First-principles data

GGA-PBEsol predicts that Zn2WO4 (space group C2/c) has a formation energy of -1.6 eV per atom.

PET-OMAD-S (machine-learned potential) gives GaAl2B2Sb5 (space group Imm2) an average volume per atom of 24 A^3/atom.

r2SCAN+rVV10 predicts that GeSb2S4 (space group R-3m) ((0001) in-plane biaxial strain of -3%) has a lattice constant a of 3.749 angstrom, a lattice parameter c of 38.28 angstrom, a theoretical density of 4.752 g/cm³, a mean nearest-neighbor separation of 2.643 angstrom, a shortest center-to-vertex distance in the Ge coordination polyhedron of 2.666 angstrom and a longest center-to-vertex distance in the Ge coordination polyhedron of 2.666 angstrom.

SevenNet-0 (machine-learned potential) predicts that BiAlO3 (space group Cm) has an average volume per atom of 12 A^3/atom.

MACE-MPA-0 (machine-learned potential) predicts that AlSn3Cu2 (space group Fmm2) (-3.6% uniaxial deformation along [010]) has an energy relative to the unstrained structure of 4.196 meV/atom and a uniaxial normal stress (compression negative) of -1.853 GPa.

r2SCAN meta-GGA gives NiWF6 (space group R-3) an average volume per atom of 13 A^3/atom.

Stillinger-Weber (force field) gives CdZn7Se2Te6 (space group Pmm2) ((010) in-plane biaxial strain of +1.6%) an average volume per atom of 28 A^3/atom.

HSE06 hybrid DFT predicts that Ag2CrO2 (space group P-3m1) has a calculated energy gap of 0.0 eV.

r2SCAN meta-GGA predicts that VNi6Bi (space group P4/mmm) (-3% biaxial strain in the (001) plane) has a lattice constant a of 3.549 angstrom, a lattice parameter c of 7.590 angstrom, a theoretical density of 10.63 g/cm³, a mean nearest-neighbor separation of 2.469 angstrom, a shortest center-to-vertex distance in the Bi coordination polyhedron of 2.510 angstrom and a longest center-to-vertex distance in the Bi coordination polyhedron of 2.748 angstrom.

PET-OMAD-S (machine-learned potential) predicts that Ag2S (space group P2_12_12_1) (remark: without LO-TO splitting) has a highest optical phonon frequency at Γ of 254 cm⁻¹.

GGA-PBEsol predicts that YNiAs (space group P6_3/mmc) has a bulk elastic modulus of 120 GPa.

r2SCAN meta-GGA predicts that TaIr2Cu (space group I4/mmm) has a formation energy of -0.5 eV per atom.

r2SCAN+D4 predicts that K2CdThTe4 (space group P2/m) has a calculated energy gap of 1.3 eV.

DFT-LDA predicts that Ni2CuAl3 (space group Cmmm) has an average volume per atom of 12 A^3/atom.

rVV10 gives AuGaSSe (space group R3m) a softest optical mode frequency at q = 0 (negative if unstable) of 18.67 cm⁻¹.

r2SCAN meta-GGA predicts that SrCu2SiS3Se (space group P1) has an εs of 11.

r2SCAN+D3(BJ) predicts that Pt4S3Se5 (space group P3m1) (under biaxial strain of +3% in the (0001) plane, other dimensions fixed) has an energy relative to the unstrained structure of 26.48 meV/atom and a direction-averaged in-plane stress σip (positive for tension) of 6.638 GPa.

GGA-PBEsol gives YCu2Si2 (space group I4/mmm) an average DOS within approximately ±0.2 eV of the Fermi level of 0.235 states/eV per atom.

GGA-PBEsol gives Pb4SSe2Te (space group R3m) an average volume per atom of 29 A^3/atom.

r2SCAN meta-GGA gives CN (space group Pnnm) (+2.4% biaxial strain in the (010) plane) a lattice constant a of 4.032 angstrom, a cell length b of 5.228 angstrom, a lattice parameter c of 2.423 angstrom, a theoretical density of 3.383 g/cm³, a mean nearest-neighbor separation of 1.453 angstrom and a shortest center-to-vertex distance in the N coordination polyhedron of 1.453 angstrom. As measured, CN (Pnnm) has a = 3.935 Å (single crystal, synchrotron single-crystal XRD, on the paper's own axes).

PET-OMat-S (machine-learned potential) predicts that Ga2AlSb3 (space group I-4m2) (+2.4% uniaxial deformation along [100]) has an energy relative to the unstrained structure of 3.853 meV/atom and a uniaxial normal stress (compression negative) of 1.662 GPa.

HSE06+BSE predicts that SrMgSe2 (space group R3m) has a refractive index at 589 nm including excitonic effects of 2.702.

r2SCAN0 gives Sc3VO4Cl4 (space group Fmm2) a maximum local spin moment of 1.673 μ_B.

HSE06 hybrid DFT predicts that Cu2GeSTe2 (space group Imm2) (-1.5% uniaxial strain along [001]) has an average DOS within approximately ±0.2 eV of the Fermi level of 0.131 states/eV per atom, an energy relative to the unstrained structure of 0.658 meV/atom and a uniaxial normal stress (compression negative) of -0.540 GPa.